Calculated properties

1. tetragonal GaSb in I-4m2, -0.75% axial strain in the [110] direction: GGA-PBEsol (remark: without LO-TO splitting) highest optical phonon frequency at Γ 151 1/cm [experiment: unstrained GaSb (zinc blende, F-43m): highest zone-centre phonon 225.6 cm⁻¹ (Raman scattering)]
2. HgFeAl4Se8 in F-43m: PET-OMat-S (machine-learned potential) V/N 22.7 Å³/atom
3. NbWS2Se2, sheet, -0.75% biaxial strain in its plane: r2SCAN+rVV10 WF 5.79 eV
4. orthorhombic ZrTiNbN3 in Imm2, -0.75% axial strain in the [100] direction: GGA-PBE average DOS within approximately ±0.2 eV of the Fermi level 0.407 states/eV per atom, E_strain 0.744 meV/atom, uniaxial tensile stress (negative in compression) -2.850 GPa
5. w-BN in P63mc, -2.25% biaxial strain in the (0001) plane: GGA-PBE E_strain 22.07 meV/atom, average in-plane stress (σ_xx + σ_yy)/2 (tensile > 0) -26.22 GPa
6. Zr3WRu2Si3 in Amm2, +1.5% biaxial strain in the (100) plane: GGA-PBEsol calculated band gap 0.00 eV
7. InN, under biaxial strain of -2.25% in the (10-10) plane: GGA-PBE (remark: without LO-TO splitting) highest optical phonon frequency at Γ 561 1/cm [experiment: InN (F-43m): highest zone-centre phonon 457 cm⁻¹ (film, Raman scattering)]
8. HfMnO2S2 in Cmmm, at 16 GPa: GGA-PBE average DOS within approximately ±0.2 eV of the Fermi level 0.135 states/eV per atom, near-E_F spin polarization 43.49 %, max. atomic spin moment m_s 2.666 Bohr magnetons
9. rhombohedral LuGa2AlSe6 in R3: MS2 calculated band gap 0.71 eV
10. orthorhombic ordered Sc0.75In0.25N in Cmmm: GGA-PBEsol calculated band gap 0.70 eV
11. hexagonal Ta4V2C3N3 in P-62m: GGA-PBEsol V/N 10.2 Å³/atom
12. Ga2CS in P3m1: GGA-PBEsol effective mass of electrons 0.37 m_e